{"formula": "rhombohedral I6 Mn1 Pb2", "sg": "R3̄m", "xc": "r2SCAN+rVV10", "V/N [Å^3/atom]": 39.0}
{"formula": "ZB InAs", "measured": "volume 27.79 Å³/atom (diffraction)", "xc": "r2SCAN+rVV10", "V/N [Å^3/atom]": 28.1}
{"formula": "monoclinic Co5 Na2 O10", "sg": "C2/m", "xc": "r2SCAN+U", "V/N [Å^3/atom]": 11.1}
{"formula": "orthorhombic Cu1 Ir3 Re2", "sg": "Amm2", "xc": "r²SCAN", "bulk modulus K [GPa]": 349}
{"formula": "trigonal Eu₂C₆HS", "sg": "P3m1", "xc": "r²SCAN", "shear modulus [GPa]": 73, "Young's modulus [GPa]": 176}
{"formula": "orthorhombic Ga1 Pd2 Y1", "sg": "Pnma", "xc": "GGA-PBE", "net spin moment [μ_B/atom]": 0.00}
{"formula": "tetragonal As2 Mn2 Na1 Tl1", "sg": "P4/nmm", "xc": "r²SCAN", "net spin moment [μ_B/atom]": 0.00}
{"formula": "cubic Cr1 Mn3 O6", "sg": "Ia3̄", "xc": "r2SCAN+U", "maximum local magnetic moment [Bohr magnetons]": 3.42, "J_s [T]": 1.67}
{"formula": "monoclinic La1 Mn1 O3", "sg": "P2₁/c", "measured": "La1 Mn1 O3 (Pnma): ordered moment 3.7 μB (for Mn)", "xc": "r2SCAN+U", "maximum local magnetic moment [Bohr magnetons]": 3.47, "J_s [T]": 0.77, "energy gain of the FM state over the most stable alternative spin configuration [meV per magnetic atom]": 81}
{"formula": "ZnAl2S4", "sg": "R3m", "measured": "ZnAl2S4 (layered hexagonal): band gap 4.36 eV", "xc": "HSEsol", "calculated energy gap [eV]": 0.83}
{"formula": "Th2Ir2In", "sg": "P4/mbm", "xc": "PBEsol, quasi-harmonic to first order", "PBEsol coefficient of linear thermal expansion (CLTE) at 300 K, averaged over the three axes [ppm/°C]": 9.9, "PBEsol mean coefficient of linear thermal expansion (CLTE) between 300 and 1000 K [ppm/°C]": 10.2, "thermodynamic Gruneisen parameter γ_th from PBEsol at T = 300 K": 2.19, "isochoric thermal pressure coefficient at 300 K calculated with the PBEsol functional [MPa/K]": 4.04}
{"formula": "orthorhombic Cs1 Mn1 Sc1 Te3", "sg": "Cmcm", "xc": "r2SCAN linear response, mean field", "molecular-field Néel point from a linear-response calculation [K]": 257}
{"formula": "monoclinic NaSbS₂", "sg": "C2/c", "case": "carriers: both", "xc": "HSE06 with spin-orbit coupling where it matters", "electron band mass [m_e]": 0.58}
{"formula": "orthorhombic Cl4 Li2 Mg1", "sg": "Imma", "xc": "HSE", "calculated energy gap [eV]": 6.83}
{"formula": "Li2TiTeO6", "sg": "R3", "xc": "r²SCAN", "V/N [Å^3/atom]": 9.8}
{"formula": "trigonal Ba4 Bi2 O9", "sg": "P321", "xc": "GGA-PBE", "net spin moment [μ_B/atom]": 0.00}
{"formula": "Ni3P-type Ta₃Ge", "measured": "density 14.83 g/cm³ (Fe3P type, X-ray density, X-ray powder diffraction)", "xc": "r²SCAN", "ρ [g/cm3]": 14.79, "energy above the lowest-energy combination of other phases [meV atom⁻¹]": 19, "cohesive energy E_c [eV per atom]": 7.25, "Fermi-level density of states [per eV per atom]": 0.61}
{"formula": "monoclinic Cu1 O6 Pr2 Sc1", "sg": "P2₁/c", "xc": "r²SCAN", "remark": "4f moments left out", "maximum local magnetic moment [Bohr magnetons]": 1.03, "J_s [T]": 0.00, "energy gain of the FM state over the most stable alternative spin configuration [meV per magnetic atom]": -16}
{"formula": "cubic Bi1 Ir1 Lu1", "sg": "F4̄3m", "xc": "GGA-PBE", "net spin moment [μ_B/atom]": 0.00}
{"formula": "hexagonal BaCoO₃", "measured": "density 6.1 g/cm³ (BaNiO3 type)", "xc": "r²SCAN", "ρ [g/cm3]": 6.22, "energy above the lowest-energy combination of other phases [meV atom⁻¹]": -67, "cohesive energy E_c [eV per atom]": 5.11, "Fermi-level density of states [per eV per atom]": 0.50}
{"formula": "tetragonal Cs2 Cu1 S2", "sg": "I4/mmm", "xc": "r²SCAN", "remark": "the magnetic order is undecided", "net spin moment [μ_B/atom]": 0.20}
{"formula": "V4Zn2O", "sg": "P4/mmm", "xc": "r²SCAN", "V/N [Å^3/atom]": 13.2}
{"formula": "cubic Cs2 H6 Ir1 Na1", "sg": "Fm3̄m", "xc": "GGA-PBE", "ρ [g/cm3]": 4.85, "cohesive energy E_c [eV per atom]": 2.64}
{"formula": "tetragonal Mn1 P1", "sg": "P4/nmm", "measured": "Mn1 P1 (Pnma): density 5.71 g/cm³", "xc": "r²SCAN", "ρ [g/cm3]": 3.65, "energy above the lowest-energy combination of other phases [meV atom⁻¹]": 283, "cohesive energy E_c [eV per atom]": 3.58, "Fermi-level density of states [per eV per atom]": 0.15}